HSE06+D3 run on C10H8FNO2S [P-1] finished: calculated band gap = 5.2 eV
SCAN run on Bi2GaS4Cl [C2/m], under an applied pressure of 1.5 GPa finished: calculated band gap = 1.7 eV
LDA run on C7H8N4S [P21] finished: calculated band gap = 2.6 eV
r²SCAN run on TaCo5 [Cmmm], opposite spins on successive (100) layers finished: calculated band gap = 0.0 eV
SCAN run on GaAl4PAs4 [R3m], sheared by +2.25% between the [1-100] and [11-20] axes finished: calculated band gap = 1.4 eV
PBEsol run on Nd2MnReSn2 [P-4m2], under an applied pressure of 1.5 GPa finished: calculated band gap = 0.0 eV
r²SCAN run on Ba2CaN2 [I4/mmm] finished: calculated band gap = 0.0 eV
HSE06 run on ordered Mg0.25Hg0.75Se [Pc] finished: calculated band gap = 0.6 eV
PBEsol run on NbCo2 [P63/mmc], under biaxial strain of -4.5% in the (10-10) plane, other dimensions fixed finished: calculated band gap = 0.0 eV [experimental value: unstrained NbCo2 (MgCu2 type, Fd-3m): band gap 0 eV (a metal, no gap)]
CAM-B3LYP run on Mg2SiO4 [C2/m] finished: calculated band gap = 9.6 eV [experimental value: Mg2SiO4 (Pnma): optical gap 8.4 eV (optical absorption and reflectivity)]
HSE06 run on NiAlSn [F-43m] finished: calculated band gap = 0.0 eV
HSE06@PBE run on AgInTeS [I212121], uniaxially strained by +2% along [100] finished: calculated band gap = 1.1 eV
HSE06 run on Pt6CuSb [I4/mmm] finished: calculated band gap = 0.0 eV
OFR2 run on Nb2IrCo [R-3m] finished: calculated band gap = 0.0 eV
PBEsol run on SrYLuF8 [C2] finished: calculated band gap = 6.7 eV
HSE06 run on BaEr2CoO5 [Immm] (remark: doubtful) finished: calculated band gap = 2.1 eV
TM run on Co5Ni7 [C2/m] finished: calculated band gap = 0.0 eV
PBEsol run on USb2 [P4/nmm] finished: calculated band gap = 0.0 eV [experimental value: band gap 0 eV (a metal, no gap)]
sX-LDA run on Na2SiN2 [C2/m], at the lattice parameters of Na2CN2 finished: calculated band gap = 2.1 eV
HSE03 run on CdN3 [P21/c], under an applied pressure of 12 GPa finished: calculated band gap = 0.8 eV
HSE06 run on rutile VO2 [P42/mnm], sheared by +3.38% between the [110] and [001] axes (remark: doubtful: the cells may be in different spin or electronic states, so their differences needn't come from the stated change) finished: calculated band gap = 0.7 eV [experimental value: unstrained VO2 (phase not stated): band gap 0.67 eV (semiconducting state, below transition)]
r²SCAN run on Li2HgSiSe3Te [Cc] finished: calculated band gap = 1.3 eV
r²SCAN run on Pt3Ge [I4/mcm], under an applied pressure of 9 GPa finished: calculated band gap = 0.0 eV
PBEsol run on ZrMoSi2C4 [P3m1], P3m1 order with 40% unlike pairs finished: calculated band gap = 0.0 eV